Task: estimate the HSE06 result for tetragonal Ba5Ga (P4/mmm) (remark: doubtful: it includes the strain energy of another functional's geometry).
Answer: formation energy per atom -0.10 eV per atom

Task: estimate the rev-vdW-DF2 result for tetragonal HfRhCuSi2 (I-4m2) (remark: without LO-TO splitting).
Answer: highest optical phonon frequency at Γ 523 1/cm

Task: estimate the SevenNet-0 (machine-learned potential) result for rhombohedral Sc2SnAs (R-3m).
Answer: bulk modulus B0 76 GPa

Task: estimate the LDA result for tetragonal Ta2Ru3In (P4/mmm) (remark: doubtful: it includes the strain energy of another functional's geometry).
Answer: formation energy per atom -0.29 eV per atom

Task: estimate the LAK result for VCr3 (Fm-3m).
Answer: mean density of states in a window of roughly ±0.2 eV centred on EF 0.522 states/eV per atom and mean Fermi velocity ⟨vF⟩ 5.257 10⁵ m/s

Task: estimate the rVV10 result for orthorhombic CuO (Pca21) (in the unit cell of SnO).
Answer: net magnetic moment μ 0.18 Bohr magnetons per atom

Q: What does HSE06 give for rhombohedral MoV2TaC4 (R3m)?
A: The mean density of states in a window of roughly ±0.2 eV centred on EF is 0.284 states/eV per atom.

Task: estimate the BEEF-vdW result for rhombohedral Be3HgS3Se (R3m).
Answer: volume per atom 17.9 Å³ per atom

Task: estimate the LDA result for trigonal ZnGeS2 (P3m1).
Answer: electron effective mass 0.31 m_e

Task: estimate the PBEsol result for monoclinic BeCdSe2 (Cm) (at 1 gigapascals).
Answer: static εr 9.9

Q: What does PBEsol+DMFT give for monoclinic HfTaVSi6 (P2)?
A: The calculated Eg is 0.00 eV.

Q: What does PBEsol give for Sc2ZnIn (P4/mmm)?
A: The mean density of states in a window of roughly ±0.4 eV centred on EF is 0.689 states/eV per atom.

Task: estimate the r²SCAN+D3(BJ) result for α-HgS (remark: doubtful: two programs disagree under rev-vdW-DF2).
Answer: calculated Eg 1.68 eV
Experiment gives HgS (P3221) a band gap of 2.0 eV (hexagonal, 300 K).

Task: estimate the LAK result for orthorhombic KMg3ZnPAs2 (Pmm2) (remark: doubtful).
Answer: harmonic mean of the directional hole effective masses 0.666 m_e

Task: estimate the PBEsol+SOC result for orthorhombic LaNdIn2O2 (Imma).
Answer: mean density of states in a window of roughly ±0.4 eV centred on EF 1.276 states/eV per atom, max. atomic spin moment ms 2.916 μ_B, magnitude of the largest atomic orbital magnetic moment 2.218 μ_B and energy relative to the composition-weighted average of LaInO and NdInO in their P4/nmm forms 5.977 meV atom⁻¹

Task: estimate the r2SCAN result for orthorhombic OsNi5 (Cmmm).
Answer: volume per atom 11.0 Å³ per atom

Q: What does PBEsol give for half-Heusler ZrIrAs?
A: The formation energy per atom is -0.93 eV per atom.

Q: What does r2SCAN give for alpha-ZrCr2?
A: The volume per atom is 14.9 Å³ per atom.
When ZrCr2 (Fd-3m) is measured, the volume is 15.65 Å³/atom (diffraction).

Q: What does rVV10 give for monoclinic As4O5 (P21/m) (remark: without LO-TO splitting)?
A: The highest optical phonon frequency at Γ is 687 1/cm.

Task: estimate the r2SCAN result for tetragonal Co8B3C (P422).
Answer: net magnetic moment μ 0.88 Bohr magnetons per atom

Task: estimate the r2SCAN result for hexagonal CsICl2 (P63/mmc).
Answer: static εr 5.4

Q: What does OFR2 give for IrRhZnAl (F-43m)?
A: The calculated Eg is 0.00 eV.

Task: estimate the LDA result for cubic AlTe (Fm-3m).
Answer: mean density of states in a window of roughly ±0.2 eV centred on EF 0.422 states/eV per atom, mean Fermi velocity ⟨vF⟩ 10.30 10⁵ m/s and E − E(R3m) 78.13 meV atom⁻¹

Q: What does LDA give for ZnGa4P4S (R3m) (remark: doubtful: it includes the strain energy of another functional's geometry)?
A: The formation energy per atom is -0.51 eV per atom.